Computed values

Within HSE, C (space group Fd-3m, No. 227) (uniaxial [110] strain of -1%) is found to have a calculated minimum direct energy gap of 6.802 eV. Measurements on unstrained C (diamond, Fd-3m) find a smallest direct gap of 7.12 eV (onset of direct absorption, natural diamond, optical absorption).

FrRuCl2F4 (space group P-1, No. 2) was studied in DFT-LDA (remark: not the ground state; doubtful: it includes the strain energy of another functional's geometry), where its ΔH_f equals -1.85 eV atom⁻¹.

Co2NiCdN (space group P4/mmm, No. 123) (keeping the Co2NiZnN lattice) was studied in r²SCAN, where its avg. NN distance r_NN equals 2.020 Å and its average Cd-site bond length (12 nearest neighbors) equals 2.640 Å.

Within HSE, Ag3Bi (space group Pmmn, No. 59) is found to have a wavenumber of the lowest-lying optical phonon at the Brillouin zone centre (negative if imaginary) of 47.29 cm⁻¹.

Within vdW-DF2, LiI (space group P-3m1, No. 164) (uniaxial [1-100] strain of +1%, laterally clamped) is found to have a total energy per atom referenced to zero strain of 0.182 meV per atom and an axial stress under uniaxial loading (tensile positive) of 0.214 GPa.

Within HSE, Ag2CuAsO4 (space group P1, No. 1) (remark: doubtful: it includes the strain energy of another functional's geometry) is found to have a ΔH_f of -0.68 eV atom⁻¹.

Heusler LiPd2Ge (space group Fm-3m, No. 225) was studied in GGA-PBEsol, where its D_calc equals 9.039 g/cm3, its avg. NN distance r_NN equals 2.594 Å, its a-axis lattice constant equals 5.990 Å and its average Pd-site bond length (8 nearest neighbors) equals 2.594 Å. When it is measured, a = 6.008 Å (Heusler L21, 300 K, powder XRD).

Within r²SCAN, BaTa2S6 (space group P-31m, No. 162) is found to have a hole effective mass (harmonic mean over directions) of 0.675 mₑ.

Within LAK, Zr2Ti2GeSi (space group P4mm, No. 99) (ε_biax = +1% in the (001) plane) is found to have a calculated energy gap of 0.00 eV.

Within SevenNet-l3i5 (machine-learned potential), ScIr2Ga (space group Fm-3m, No. 225) (ε_biax = -1% in the (110) plane) (remark: without LO-TO splitting) is found to have a highest Γ-point phonon frequency of 237 cm⁻¹.

YCoAl5 (space group P4/mmm, No. 123) (uniaxial [100] strain of +2%) was studied in MACE-MPA-0 (machine-learned potential), where its total energy per atom referenced to zero strain equals 3.835 meV per atom and its axial stress under uniaxial loading (tensile positive) equals 3.550 GPa.

Within PBEsol+D3(BJ), In5PSb4 (space group I-4) is found to have a ΔH_f of -0.01 eV atom⁻¹.